Crystal	Symmetry	Case	Theory	Remark	Result	experiment
Al5 Co2 Hf1	I4/mmm	Pt-on-Co substitution (Pt_{Co}), 1 in every 8 substituted	HSE	-	density of electronic states g(E) within roughly 0.4 eV on either side of the Fermi level 0.250 states/eV per atom	-
CoPt3	Pm-3m	-	optB88-vdW	-	density of electronic states g(E) within roughly 0.4 eV on either side of the Fermi level 1.361 states/eV per atom; spin polarisation near the Fermi level -43.24 %; largest atomic spin magnetic moment 1.870 Bohr magnetons	ordered moment 1.64 μB (for Co, polarized neutron diffraction)
Au1 In2	Fm3̄m	Li-on-Au substitution (Li_{Au}), 1 in every 8 substituted	HSE	-	density of electronic states g(E) within roughly 0.4 eV on either side of the Fermi level 0.282 states/eV per atom	-
Cr4 Ta1 Ti1	F4̄3m	neutral Cr vacancy (V_{Cr}), supercell of 24 atoms	HISS	-	density of electronic states g(E) within roughly 0.4 eV on either side of the Fermi level 0.487 states/eV per atom	-
Ta2AlC MAX phase	P63/mmc	-	optPBE-vdW	-	density of electronic states g(E) within roughly 0.4 eV on either side of the Fermi level 0.316 states/eV per atom	-
Hf2 S1 Se7 Ti2	P3m1	-	r2SCAN+D3(BJ)	-	density of electronic states g(E) within roughly 0.4 eV on either side of the Fermi level 0.188 states/eV per atom	-
Au1 In1 Mg1	F4̄3m	-	GGA-PBEsol	doubtful	density of electronic states g(E) within roughly 0.4 eV on either side of the Fermi level 0.430 states/eV per atom	-
Co7 Nb5 Ta1	R3m	-	r2SCAN+rVV10	doubtful: the cells may be in different spin or electronic states, so their differences needn't come from the stated change	density of electronic states g(E) within roughly 0.4 eV on either side of the Fermi level 1.179 states/eV per atom	-
Cu1 Pd1 Sn4	Fmmm	Cd-on-Cu substitution (Cd_{Cu}), 1 in every 4 substituted	HSE	-	density of electronic states g(E) within roughly 0.4 eV on either side of the Fermi level 0.350 states/eV per atom	-
TiAlBr6	R-3	-	r2SCAN-L	-	density of electronic states g(E) within roughly 0.4 eV on either side of the Fermi level 0.348 states/eV per atom; spin polarisation near the Fermi level 99.79 %; largest atomic spin magnetic moment 0.892 Bohr magnetons	-
Co1 Ni5 Ti6	C2/m	-	GGA-PBEsol	-	density of electronic states g(E) within roughly 0.4 eV on either side of the Fermi level 0.975 states/eV per atom	-
Mo3 Se7 Ta1 Te1	P1	P-on-Se substitution (P_{Se}) (site 1 of 7), 1 in every 14 substituted	rVV10	-	density of electronic states g(E) within roughly 0.4 eV on either side of the Fermi level 0.450 states/eV per atom	-
Ca2 Co1 Ni1 O2	I4̄2m	-	GGA-PBEsol	-	density of electronic states g(E) within roughly 0.4 eV on either side of the Fermi level 0.465 states/eV per atom; spin polarisation near the Fermi level -79.44 %; largest atomic spin magnetic moment 0.931 Bohr magnetons; enthalpy of mixing ΔH_mix from the P42/mmc end members CaNiO and CaCoO 17.43 meV per atom	-
Cu4 Mg1 Zr1	F4̄3m	neutral antisite Mg on the Zr sublattice (Mg_{Zr}), supercell of 24 atoms	WC	-	density of electronic states g(E) within roughly 0.4 eV on either side of the Fermi level 0.481 states/eV per atom	-
In1 Pd4 Y5	P4/mmm	Ca-on-Y substitution (Ca_{Y}) (14-fold site), 1 in every 20 substituted	r²SCAN	-	density of electronic states g(E) within roughly 0.4 eV on either side of the Fermi level 0.580 states/eV per atom	-
Pt5 S3 Se6 Te1	P3m1	neutral interstitial Li (Liᵢ), supercell of 45 atoms	GFN1-xTB (tight binding)	-	density of electronic states g(E) within roughly 0.4 eV on either side of the Fermi level 0.323 states/eV per atom	-
MgSc2Sn	P4/mmm	-	r²SCAN	-	density of electronic states g(E) within roughly 0.4 eV on either side of the Fermi level 0.907 states/eV per atom	-
Pt3 Se5 Te3 Zr1	P3m1	S-on-Se substitution (S_{Se}) (site 5 of 5), 1 in every 15 substituted	TM	-	density of electronic states g(E) within roughly 0.4 eV on either side of the Fermi level 0.342 states/eV per atom	-
1T-vanadium(IV) selenide	-	Te-on-Se substitution (Te_{Se}), 1 in every 18 substituted	r2SCAN+D3(BJ)	-	density of electronic states g(E) within roughly 0.4 eV on either side of the Fermi level 0.527 states/eV per atom; spin polarisation near the Fermi level 64.35 %; M_tot per cell 10.13 Bohr magnetons; largest atomic spin magnetic moment 1.507 Bohr magnetons	-
Bi1 In5	R32	neutral interstitial O (Oᵢ), supercell of 24 atoms	HISS	doubtful: the cells may differ in a second way, such as a distortion that only some of them made, so their differences needn't come from the stated change	density of electronic states g(E) within roughly 0.4 eV on either side of the Fermi level 0.390 states/eV per atom	-
TiFe4In	F-43m	Ta substituting for Ti, 1 in 4	r²SCAN	doubtful	density of electronic states g(E) within roughly 0.4 eV on either side of the Fermi level 0.739 states/eV per atom; spin polarisation near the Fermi level -27.41 %; M_tot per cell 31.03 Bohr magnetons; largest atomic spin magnetic moment 2.445 Bohr magnetons	-
Y2PdCuAl4	Amm2	-	HSE	-	density of electronic states g(E) within roughly 0.4 eV on either side of the Fermi level 0.247 states/eV per atom	-
As2 Ba1 Cu4	R3̄m	Si-on-As substitution (Si_{As}), 1 in every 8 substituted	HSE	-	density of electronic states g(E) within roughly 0.4 eV on either side of the Fermi level 0.165 states/eV per atom	-
VTaO4	I-4m2	neutral Ta vacancy, 30-atom cell	GGA-PBEsol	-	density of electronic states g(E) within roughly 0.4 eV on either side of the Fermi level 0.333 states/eV per atom; spin polarisation near the Fermi level 85.90 %; M_tot per cell 5 Bohr magnetons; largest atomic spin magnetic moment 1.355 Bohr magnetons	-
NiSnSb	R-3m	In substituting for Sn, 12.5% In	r²SCAN	-	density of electronic states g(E) within roughly 0.4 eV on either side of the Fermi level 0.463 states/eV per atom	-
Ti5Ta3C4	R3m	Sc substituting for Ti (site 1 of 3), 1 in 20	HSE	-	density of electronic states g(E) within roughly 0.4 eV on either side of the Fermi level 0.410 states/eV per atom	-
V6RhCo	Pm-3	-	HLE17	-	density of electronic states g(E) within roughly 0.4 eV on either side of the Fermi level 1.267 states/eV per atom	-
Ag4 Sc1	I4/m	Pb-on-Ag substitution (Pb_{Ag}), doped with 6.25% lead	GGA-PBEsol	-	density of electronic states g(E) within roughly 0.4 eV on either side of the Fermi level 0.343 states/eV per atom	-
As1 C1 Nb1 Ti1	P3̄m1	neutral antisite C on the As sublattice (C_{As}), supercell of 32 atoms	r2SCAN+rVV10	-	density of electronic states g(E) within roughly 0.4 eV on either side of the Fermi level 0.289 states/eV per atom	-
hexagonal zirconium(II) oxide	P6̄2m	-	HSEsol	-	density of electronic states g(E) within roughly 0.4 eV on either side of the Fermi level 0.022 states/eV per atom	-
YPt9Ga2	P4/mmm	-	DFT-LDA	-	density of electronic states g(E) within roughly 0.4 eV on either side of the Fermi level 0.573 states/eV per atom	-
Ag1 Ca1 Pt4	F4̄3m	-	GGA-PBEsol	-	density of electronic states g(E) within roughly 0.4 eV on either side of the Fermi level 0.540 states/eV per atom	-